Simulation summary

[r2SCAN] Fr2PdH6 [Fm-3m], at 4 GPa: unit-cell parameter a = 8.589 angstrom, density = 5.855 g/cm3, average nearest-neighbour interatomic distance = 1.946 angstrom, distance from hydrogen to the closest atom in its first coordination shell = 1.622 angstrom, distance from H to its farthest first-shell neighbor = 1.622 angstrom, ΔV/V0 = -17.95 %
[r2SCAN+SOC] Pt₃TaMg₂ [#123]: cell volume per atom = 15.7 Å³/atom
[HSE06+BSE] PbCdF₆ [#148]: electron–hole binding energy of the lowest direct excitonic state = 1.371 eV, 589 nm refractive index with excitonic contributions included = 1.716
[HSE06] BiGaMg₂O₆ [#146], (101̄0) in-plane biaxial strain of -3%: calculated minimum vertical band gap = 3.166 eV, strain energy Es = 19.90 meV per atom, mean in-plane stress σ∥ (positive = tensile) = -9.771 GPa
[HSE06] SiGe [#156], at p = 3 GPa: cell volume per atom = 20.7 Å³/atom
[r2SCAN] hcp cadmium metal, at p = 1.5 GPa: ΔV/V0 = -2.864 %
[PBEsol] AgCuCl6 [R-3]: min. optical phonon freq. at Γ (imag. as negative) = 57.37 cm⁻¹
[HSE03] In3Bi2 [P-3m1], on the lattice of In3Sb2: min. optical phonon freq. at Γ (imag. as negative) = 41.65 cm⁻¹
[CHGNet 0.3.0 (machine-learned potential)] Zn₃CdSe₄ [#115], +1.5% biaxial strain parallel to (110), zero out-of-plane strain: strain energy Es = 3.475 meV per atom, mean in-plane stress σ∥ (positive = tensile) = 1.442 GPa
[r2SCAN+D3(BJ)-ATM] Cd₃MgS₂Se₂ [#160]: mean electronic dielectric constant ε∞ = 5.447, mean long-wavelength refractive index = 2.334
[PBEsol] Ni₃CoFe₈ [#12]: average bond length from Co to its 8 closest atoms = 2.433 angstrom, average bond length from Ni to its 8 closest atoms = 2.440 angstrom
[PBEsol+U] ZnCdMgS₃ [#8]: cell volume per atom = 22.1 Å³/atom
[r2SCAN] ZrGeO₄ (zirconium orthogermanate) [#65], +3% biaxial strain parallel to (001), zero out-of-plane strain (remark: without LO-TO splitting): ω_max(Γ) = 733 cm⁻¹ [experimental value: unstrained ZrGeO4 (I41/a): highest zone-centre phonon 802 cm⁻¹ (powder, Raman spectroscopy)]
[HSE06] InZnRh₂ [#123], (110) in-plane biaxial strain of -2%: density of states within about 0.2 eV of the Fermi energy = 0.258 states/eV per atom, average electron speed at the Fermi level = 7.671 10⁵ m/s, strain energy Es = 13.56 meV per atom, mean in-plane stress σ∥ (positive = tensile) = -7.610 GPa
[r2SCAN] Cd₂STe [#160]: min. optical phonon freq. at Γ (imag. as negative) = 33.51 cm⁻¹, Tr(κL)/3 at 300 K = 4.749 W m-1 K-1, 300 K lattice thermal conductivity (LTC) transverse to the c axis = 4.845 W m-1 K-1, c-axis phonon thermal conductivity κph at T = 300 K = 4.556 W m-1 K-1, isotropic average of the lattice thermal conductivity tensor at 300 K in the absence of isotopic disorder = 4.830 W m-1 K-1
[WC] CaF2-type nickel disilicide, (110) in-plane biaxial strain of -2.25%: density of states within about 0.2 eV of the Fermi energy = 0.294 states/eV per atom, average electron speed at the Fermi level = 6.298 10⁵ m/s
[HSE06] SnAlTa [#74] (remark: doubtful: the cell and its end members may not have kept one structure): ΔH_mix relative to TaSn₂ (I4/mcm) and TaAl₂ (I4/mcm) = 26.70 meV per atom
[SevenNet-0+D3(BJ) (machine-learned potential)] Sr2TaNbF14 [Pm]: ΔEf = -3.42 eV/atom
[vdW-DF2] Al₂In₃AsSb₄ [#160] (remark: without LO-TO splitting): ω_max(Γ) = 310 cm⁻¹
[HSE06] Ni₃W [#223]: bulk modulus = 271 GPa
[HSE06] Al₂Li₂SeTe₃ [#5]: ΔEf = -0.95 eV/atom
[r2SCAN] TaZrSi [#129]: ΔEf = -0.76 eV/atom
[HSE06] AlCu₄ [#65]: calculated energy band gap = 0.00 eV
[PBEsol+D3(BJ)] LiTlS2 [P-4m2]: cell volume per atom = 22.3 Å³/atom